Simulation summary

Crystal & Space group & Case & Functional & Remark & Electron work function [eV] & experiment \\
\hline
Ce2O3 & P-3m1 & (0001) surface, 11.9 Å film & DFT (PBEsol) & - & 2.6 & Ce2O3 (phase not stated): work function 3.21 eV (1700 K, effective work function, thermionic emission) \\
GeIn$_2$Te$_4$ & R$\bar{3}$m, #166 & ultrathin sheet, layer number N = 1 & rev-vdW-DF2 & - & 5.4 & - \\
TaNbP2 & P-6m2 & (11-20) surface, 6.6 Å film & DFT (PBE) & - & 3.8 & - \\
orthorhombic platinum silicide(010) surface & Pnma, #62 & 5.4 Å thick layer & DFT (PBE) & - & 4.8 & PtSi (Pnma): work function 4.97 eV \\
WSi2 & - & (001) film, about 8 Å thick & DFT (PBE) & - & 4.5 & - \\
rock-salt TiN & Fm-3m & (110) surface, 7.4 Å film & rev-vdW-DF2 & - & 3.4 & TiN (Fm-3m): work function 3.74 eV (approximate value) \\
La3Sc & Imm2 & (100) surface, 3.6 Å film & optB88-vdW & - & 2.8 & - \\
C$_2$NbSi(10$\bar{1}$0) surface & P6$_3$mc, #186 & 13.8 Å thick layer & r²SCAN+rVV10 & - & 4.7 & - \\
Co$_4$Fe$_2$Ni & - & (100)-oriented slab, roughly 10 angstroms thick, using the ordered phase's crystallographic axes, outermost cobalt atoms replaced by iridium & r2SCAN meta-GGA & - & 5.2 & - \\
NbS$_4$W & Cm, #8 & ultrathin sheet, layer number N = 1 & PBE+D3(BJ) & - & 5.8 & - \\
Al$_6$NbTa(010) surface & C2/m, #12 & 9.6 Å thick layer & optB88-vdW & - & 4.6 & - \\
rock-salt zirconium nitride(001) surface & - & 11.4 Å thick layer & DFT (PBEsol) & - & 2.3 & ZrN (Fm-3m): work function 3.9 eV \\
CN$_2$Ta$_3$(010) surface & Amm2, #38 & 13.5 Å thick layer & DFT (PBE) & - & 4.7 & - \\
CrW$_4$(0001) surface & R$\bar{3}$m, #166 & 4.5 Å thick layer & r²SCAN+rVV10 & - & 4.0 & - \\
MoNb(010) surface & Cmmm, #65 & 9.1 Å thick layer & DFT-LDA & - & 4.7 & - \\
AlCu$_3$(010) surface & P2$_1$/m, #11 & 8.1 Å thick layer & r2SCAN meta-GGA & - & 4.4 & - \\
AgCu$_2$Sn(100) surface & P2$_1$/m, #11 & 10.0 Å thick layer & DFT (PBE) & - & 4.3 & - \\
potassium bismuthate (KBiO$_3$) & R$\bar{3}$c, #167 & (11$\bar{2}$0) surface, 12.1 Å thick layer & DFT (PBEsol) & - & 6.3 & - \\
Ta2VC3 & Immm & (010) surface, 4.4 Å film & DFT (PBEsol) & - & 3.6 & - \\
CoIr(001) surface & C2/m, #12 & 12.9 Å thick layer & RPBE & - & 4.4 & - \\
rhombohedral MgSiTe3 & R3m & two-dimensional crystal, 1 ML & DFT-LDA & doubtful & 6.1 & - \\
ThCr2Si2-type Co$_2$ScSi$_2$(100) surface & - & 5.6 Å thick layer & DFT-LDA & - & 4.7 & - \\
FeNi & - & (110)-oriented slab, approx. thickness: 9 Å, orientation: {100} (parent cubic basis), substitution: Cu for outermost Fe & DFT-LDA & - & 4.8 & - \\
MnCo2Si & - & (110) film, about 8 Å thick & r2SCAN meta-GGA & - & 4.6 & - \\
WVS4 & - & neutral V vacancy in a sheet, 36-atom cell & DFT (PBEsol) & - & 5.9 & - \\
Ge4S2SeTe & - & neutral Ge-on-Te antisite in a sheet, 32-atom cell & r²SCAN+rVV10 & - & 4.5 & - \\
AsPTa & - & (100)-oriented slab, thickness: approx. 12 Å, indexing: ordered cell & RPBE & - & 4.6 & - \\
cubic palladium diselenide(001) surface & - & 6.2 Å thick layer & DFT (PBEsol) & - & 5.1 & PdSe2 (puckered pentagonal layered, Pbca): work function 4.88 eV (film, 20 layers, Kelvin probe force microscopy) \\
GeSiTa(0001) surface & P3$_2$12, #153 & 8.9 Å thick layer & DFT (PBE) & - & 4.5 & - \\
LuZrAu4 & C2/m & (100) surface, 4.4 Å film & DFT (PBE) & - & 4.7 & - \\
LiO$_2$V(11$\bar{2}$0) surface & R$\bar{3}$m, #166 & 6.9 Å thick layer & AM05 & - & 3.0 & - \\
As$_4$MoNb(100) surface & C2/m, #12 & 8.4 Å thick layer & DFT (PBEsol) & - & 4.8 & - \\